## C36 Co2Ta (P63/mmc)
r2SCAN results
ΔE_f: -0.09 eV/atom

## orthorhombic Ga2SrTe4 (Cccm)
HSE06 results
calculated minimum direct band gap: 1.30 eV
calculated band gap with SOC: 0.96 eV
experiment: Ga2SrTe4 (I4/mcm): band gap = 0.93 eV (powder, 295 K, diffuse reflectance)

## hexagonal Ga2Co3Y (P6/mmm)
r2SCAN results
root mean square Fermi velocity: 1.83 10⁵ m/s
Drude plasma frequency for E ∥ a: 1.65 eV
ω_p (E ∥ b): 1.65 eV
c-axis plasma frequency: 2.01 eV

## AgCd2InS4 (Cm)
G₀W₀@r²SCAN (with r²SCAN's spin-orbit coupling added) results
calculated E_g^dir (G0W0+SOC): 1.28 eV
calculated energy difference between the lowest direct and fundamental quasiparticle gaps (G₀W₀ including spin–orbit coupling): 0.00 eV

## orthorhombic BaGeO3 (001) (P212121)
r2SCAN results
surface energy per unit area: 0.42 J m⁻²

## tetragonal Zr3SiO8 (001) (I-42m)
band alignment (HSE06, as a correction to r²SCAN) results
remark: about 0.4 eV less on a face of like energy
HSE06 hole injection barrier from InP: 3.12 eV

## VNi12Ge3 (P4/mmm)
r²SCAN+rVV10 results
ρ: 9.29 g/cm^3
energy relative to competing phases: 1 meV per atom
E_coh per atom: 5.01 eV/atom
density of states at the Fermi level: 0.29 per eV per atom

## rhombohedral Sb6O8S (R-3)
HSE06 results
calculated minimum direct band gap: 3.06 eV
calculated band gap with SOC: 2.79 eV
ρ: 5.62 g/cm^3
energy relative to competing phases: 84 meV per atom

## monoclinic Ir8RuAs23 (010) (Pm)
r2SCAN results
remark: may be polar
surface energy per unit area: 1.15 J m⁻²

## BaYCuS3 (Cmcm)
r2SCAN results
K_0: 58 GPa

## triclinic TcAs4 (P-1)
r2SCAN results
ρ: 6.80 g/cm^3
energy relative to competing phases: -18 meV per atom
E_coh per atom: 3.74 eV/atom

## tetragonal AuHf (P4/nmm)
PBEsol results
calculated energy band gap: 0.00 eV

## Y2Zn3 (Cmcm)
r2SCAN results
ΔE_f: -0.40 eV/atom

## rhombohedral Er8Eu7SrTe16 (R-3m)
r²SCAN+rVV10 results
ΔE_f: -1.73 eV/atom

## CdBeSi2N4 (I-4)
r2SCAN results
net spin moment: 0.00 μB per atom

## tetragonal Pt3CeB (P4mm)
r2SCAN results
ρ: 14.89 g/cm^3
energy relative to competing phases: -68 meV per atom
E_coh per atom: 6.41 eV/atom
density of states at the Fermi level: 0.48 per eV per atom

## Sc5Si2Bi2 (Cmce)
r2SCAN results
K_0: 73 GPa

## AgPd2Se3 (P-3m1)
r2SCAN results
net spin moment: 0.00 μB per atom

## monoclinic Bi5O2S5 (C2/m)
r2SCAN results
net spin moment: 0.00 μB per atom

## rhombohedral PuScO4 (R-3m)
r2SCAN results
largest local moment: 2.81 μB
saturation magnetic polarisation J_s: 0.50 T
energy of the lowest non-ferromagnetic order relative to the ferromagnetic state: 3 meV per magnetic atom

## Nb3AlC (Cmcm), interstitial Li
r2SCAN results
E_b of one added Li atom: -3.24 eV
voltage for inserting one lithium atom: -3.24 V
lattice volume expansion due to a single lithium interstitial: 11.8 Å^3
net cell magnetic moment change ΔM for one added Li atom: 0.00 μB

## orthorhombic Ir3Si2 (201) (Pnma)
r2SCAN results
surface energy per unit area: 1.69 J m⁻²

## orthorhombic Cu2Tl2S3 (Pnma)
r2SCAN results
net spin moment: 0.00 μB per atom

## W3Al2C (P4132)
r2SCAN results
ρ: 12.74 g/cm^3
energy relative to competing phases: 112 meV per atom
E_coh per atom: 6.49 eV/atom
density of states at the Fermi level: 0.46 per eV per atom